Simulation summary

SrC₂-I / GGA-PBEsol (remark: without LO-TO splitting) / highest-frequency Γ mode without LO–TO splitting 1875 1/cm [lab value: highest zone-centre phonon = 1850 cm⁻¹ (powder)]
TaAl (P3̄m1, No. 164) / GGA-PBEsol (remark: without LO-TO splitting) / highest-frequency Γ mode without LO–TO splitting 342 1/cm
γ-TiCu / GGA-PBEsol (remark: without LO-TO splitting) / highest-frequency Γ mode without LO–TO splitting 310 1/cm
CaF2-type CoSi₂, +0.75% [001] uniaxial strain / GGA-PBEsol (remark: without LO-TO splitting) / highest-frequency Γ mode without LO–TO splitting 342 1/cm
MgZnSe₂ (P3m1, No. 156) / PET-MAD-S 1.6+D3(BJ) (machine-learned potential) (remark: without LO-TO splitting) / highest-frequency Γ mode without LO–TO splitting 302 1/cm
CsCl-type MgY, +0.8% [110] uniaxial strain / r²SCAN (remark: without LO-TO splitting) / highest-frequency Γ mode without LO–TO splitting 230 1/cm
Li₂O (Fm3̄m, No. 225) / PBE+D3(BJ) (remark: without LO-TO splitting) / highest-frequency Γ mode without LO–TO splitting 571 1/cm [lab value: highest zone-centre phonon = 520 cm⁻¹ (antifluorite, powder, Raman spectroscopy)]
TlSbTe2 (R-3m) / PET-OMAD-S (machine-learned potential) (remark: without LO-TO splitting) / highest-frequency Γ mode without LO–TO splitting 136 1/cm